Compound & Symmetry & Method & Remark & Result & expt. \\
\hline
chalcopyrite AgAlS2 & I-42d & r2SCANh & - & cell volume per atom 21.2 Å³ per atom & volume = 20.80 Å³/atom (diffraction) \\
yttrium manganese gallium germanide YMn2GaGe & I4mm & r²SCAN & - & magnetic moment 0.00 μB/atom & - \\
Ca2FeTiO6 & P21/c & r2SCAN+U & - & formation energy -2.81 eV atom⁻¹ & - \\
CsTlAg$_{2}$Se$_{2}$ & P$\bar{3}$m1, trigonal & r2SCAN+rVV10 & - & formation energy -0.56 eV atom⁻¹ & - \\
Cs$_{2}$Rb$_{3}$AgAu$_{4}$ & R$\bar{3}$m, rhombohedral & r2SCAN+rVV10 & - & ρ$_{calc}$ 6.72 g/cm3; energy relative to competing phases 69 meV per atom; cohesive energy 2.42 eV atom⁻¹; density of states at the Fermi energy 0.00 per eV per atom & - \\
CsMnBi & P4/nmm, tetragonal & r2SCAN+rVV10 & - & formation energy -0.40 eV atom⁻¹ & - \\
NaV$_{2}$F$_{6}$ & P4/nbm, tetragonal & r2SCAN+U & the magnetic order is undecided & magnetic moment 0.56 μB/atom & - \\
Ga$_{2}$Cr$_{3}$O$_{8}$ & C2/m, monoclinic & HSE06 & - & formation energy -2.12 eV atom⁻¹ & - \\
Mn$_{2}$SbN$_{3}$ & Cmc2$_{1}$, orthorhombic & r²SCAN & - & formation energy -0.10 eV atom⁻¹ & - \\
Li$_{3}$Fe$_{5}$O$_{12}$ & R3, rhombohedral & r²SCAN & - & ρ$_{calc}$ 4.49 g/cm3; cohesive energy 4.69 eV atom⁻¹ & - \\
Er$_{6}$Sc$_{2}$As$_{7}$ & Fm$\bar{3}$m, cubic & r²SCAN & - & ρ$_{calc}$ 7.49 g/cm3; density of states at the Fermi energy 0.243 per eV per atom & - \\
TlInS$_{2}$ & R$\bar{3}$m, rhombohedral & r²SCAN & - & calculated electronic band gap 0.83 eV & TlInS2 (C2/c): band gap = 2.2 eV (indirect) \\